LaCu2 [P6/mmm], at 2 GPa by DFT (PBEsol) (remark: without LO-TO splitting) => highest optical phonon frequency at Γ 217 cm-1
half-Heusler NbRuSb [F-43m] by r2SCAN meta-GGA (remark: without LO-TO splitting) => highest optical phonon frequency at Γ 230 cm-1
Ni3Cu3Sn2 [Pm], shear strain of +4.5% between the [010] and [001] directions by DFT (PBEsol) => density of states N(E) averaged over approximately EF ± 0.2 eV 0.485 states/eV per atom, E_strain 4.798 meV/atom, σ_shear 2.645 GPa
AuCu2AsSe3S [Cm] by PBEsol+D3(BJ) => calculated energy band gap 0.0 eV
Cd2ZnSe3 [P3m1] by DFT (PBEsol) => bulk modulus B 55 GPa
K4CuNiF8 [P4/mmm] by PBE+U => maximum spin magnetic moment on a single atom 1.850 μB
In2AlAs3 [Pm], under uniaxial strain of +2.4% in the [100] direction, other dimensions fixed by MS2 => calculated energy band gap 0.5 eV
BiScO3 [R3m], at 5 GPa by DFT (PBEsol) => V/N 14 Å3/atom; vs measured: BiScO3 (C2) at ambient pressure: volume 13.73 Å³/atom (diffraction)
Au [Cmcm] by EAM (force field) (remark: doubtful) => G_VRH 29.52 GPa, E_Hill 83.68 GPa, total energy with respect to the face-centered cubic phase 9.53 meV/atom, Poisson's ratio (Voigt–Reuss–Hill average) 0.417, longitudinal acoustic velocity (polycrystalline average) 3.272 km/s, polycrystalline transverse sound velocity 1.232 km/s; vs measured: Au (Fm-3m): longitudinal speed of sound 3100 m/s, transverse speed of sound 1.2 km/s (293 K, hard drawn); Au (fcc, Fm-3m): shear modulus 28 GPa (polycrystal), Young's modulus 78 GPa; Au (phase not stated): Poisson's ratio 0.42 (form not known)
Sn3HfTi2O9 [P4mm] by SevenNet-0 (machine-learned potential) => ΔEf -2.4 eV per atom
Fe2CoPd [P4mm] by RPBE => calculated energy band gap 0.0 eV
Hf2Si4C5 [R-3m] by rVV10 => V/N 12 Å3/atom
CoNiAl2 [R3m] by DFT (PBEsol) => unscreened plasma frequency along c 4.775 eV, direction-averaged resistivity scaling figure of merit (ρ0λ) 8.999 10⁻¹⁶ Ω m², ρ0λ within the basal plane 8.123 10⁻¹⁶ Ω m², ρ0λ along c 11.47 10⁻¹⁶ Ω m²
NbBr5 [I4/m] by PBE+D3(BJ) => ΔEf -1.0 eV per atom; vs measured: NbBr5 (phase not stated): formation enthalpy -131.53 kcal/mol (298 K)
GaAlSe3 [Pmn21] by r2SCAN meta-GGA => effective mass of electrons 0.23 mₑ
I2O5 [P21/c], +3% biaxial strain in the (010) plane by r2SCAN meta-GGA => a 11.37 Å, b 4.971 Å, unit-cell parameter c 8.482 Å, density ρ 4.844 g/cm^3, mean nearest-neighbour (NN) spacing 1.814 Å, shortest O–neighbor distance in the first coordination shell 1.774 Å; vs measured: I2O5 (P21/c): a = 11.036, b = 5.063, c = 8.135 Å (diffraction, on the paper's own axes); unstrained I2O5 (P21/c): density 5.08 g/cm³
Sn4S2SeTe [Pm], at the lattice parameters of Ge4S2SeTe by rev-vdW-DF2 => mean nearest-neighbour (NN) spacing 2.660 Å, Sn-site bond distance averaged over the first neighbor shell 2.672 Å
BiVBr6, sheet, +3% uniaxial strain along a shortest lattice vector by WC => magnetic moment per atom 0.2 μB per atom
wurtzite InAs [P63mc] by r2SCAN meta-GGA => bulk modulus B 57 GPa; vs measured: InAs (F-43m): bulk modulus 58.4 GPa
NaLiTi4O8 [F-43m] by LAK (remark: doubtful: it includes the strain energy of another functional's geometry) => ΔEf -3.1 eV per atom
Na2ZrWCl6 [P-3m1] by MACE-MPA-0 (machine-learned potential) (remark: doubtful: it relaxed to a cell whose proportions differ from the given one's by over 8%) => softest optical mode frequency at q = 0 (negative if unstable) -64.37 cm-1
K4SrSe2I2 [P4/mmm] by DFT (PBEsol) => softest optical mode frequency at q = 0 (negative if unstable) -63.18 cm-1
Ba2LaVO6 [I4/m] by DFT (PBEsol) (remark: doubtful) => effective mass of electrons 0.96 mₑ
Cs2RbF3 [I4/mmm] by DFT (PBE) => orientationally averaged effective hole mass (harmonic average) 2.113 mₑ, G_VRH 10.28 GPa, E_Hill 26.59 GPa, elastic stiffness coefficient c11 34.83 GPa, elastic stiffness coefficient c12 17.49 GPa
epsilon-InSe [P-6m2] by PBE+D3(BJ) => softest optical mode frequency at q = 0 (negative if unstable) 19.37 cm-1
cubic perovskite SrTiO3, (001) plane strained biaxially by -1.6% by GW (G₀W₀@PBE) => calculated lowest direct bandgap 3.753 eV; vs measured: unstrained SrTiO3 (perovskite, Pm-3m): smallest direct gap 3.75 eV (ellipsometry)
Y2Sc2InN5 [I4/mmm], (001) plane strained biaxially by -0.5% by DFT (PBE) => calculated energy band gap 0.3 eV
SnO, isolated sheet by DFT (PBEsol) (remark: without LO-TO splitting) => highest optical phonon frequency at Γ 523 cm-1
dhcp Al, shear strain of +1.5% between the [1-100] and [11-20] directions by PET-MAD-S 1.6 (machine-learned potential) (remark: without LO-TO splitting) => highest optical phonon frequency at Γ 339 cm-1
LaAgTi2O6 [P4/mmm], (001) plane strained biaxially by +1.2% by DFT (PBE) => calculated lowest direct bandgap 2.106 eV
NaAg2PS4 [P-421m] by DFT-LDA => ΔEf -0.4 eV per atom
6H-SiC [P63mc] by DFT (PBEsol) => calculated energy band gap 1.9 eV; vs measured: band gap 3.0 eV (6H, indirect)